Compound & Symmetry & Case & Theory & Result & observed \\
\hline
GaVS2Se2 & P-4m2 & -3% biaxial strain in the (001) plane & PBE+D3(BJ) & strain perpendicular to the (001) plane 1.988 % & - \\
CNTi2 & P-3m1, No. 164 & - & DFT-PBEsol & cell volume per atom 10 A^3/atom & - \\
FeMnPdPt & Pmmm, No. 47 & at 10 GPa & DFT-PBEsol & density of states within about 0.4 eV of the Fermi energy 0.811 states/eV per atom; maximum spin magnetic moment on a single atom 3.273 μB & - \\
ordered Ga1.5Al0.5O3 & Cm, No. 8 & at 9 GPa & DFT-PBEsol & length of lattice vector a 11.87 Å; b-axis length 2.964 Å; lattice constant c 5.717 Å; ρ 5.654 g/cm^3; mean nearest-neighbour (NN) spacing 1.833 Å; shortest Ga–neighbor distance in the first coordination shell 1.812 Å & - \\
Co5Pd & P-3m1, No. 164 & - & DFT-r2SCAN & magnetization M 1.5 Bohr magnetons per atom & - \\
GeN4OSeSi3 & P1, No. 1 & - & DFT-PBEsol & m_e* 0.68 m_0 & - \\
wurtzite MgO & P6_3mc, No. 186 & +3% biaxial strain in the (11-20) plane & MACE-MPA-0 (machine-learned potential) & cell volume per atom 13 A^3/atom & unstrained MgO (Fm-3m): volume = 9.34 Å³/atom (diffraction) \\
AlCo2Fe & Cmmm, No. 65 & Cmmm order with 50% unlike pairs & DFT-PBEsol & cell volume per atom 11 A^3/atom & - \\
CaO6SrTi2 & Fm-3m, No. 225 & - & DFT-r2SCAN & theoretical minimum direct band gap 2.297 eV & - \\
ordered AlAs0.5Sb0.5 & R3m, No. 160 & +1% biaxial strain in the (11-20) plane & DFT-PBE & strain-induced change in total energy 1.876 meV atom⁻¹; mean in-plane stress σ_∥ (positive = tensile) 1.183 GPa & - \\
layered LiNbO2 & - & - & DFT-r2SCAN & length of lattice vector a 2.903 Å; lattice constant c 10.44 Å; ρ 5.748 g/cm^3; mean nearest-neighbour (NN) spacing 2.118 Å; shortest Li–neighbor distance in the first coordination shell 2.112 Å; longest Li bond length in the first coordination shell 2.112 Å & a = 2.9, c = 10.46 Å (experimental value quoted from earlier work) \\
OSn & Pmn2_1, No. 31 & - & DFT (LDA) & theoretical E_g 1.2 eV & OSn (P4/nmm): band gap = 0.7 eV (indirect, optical absorption) \\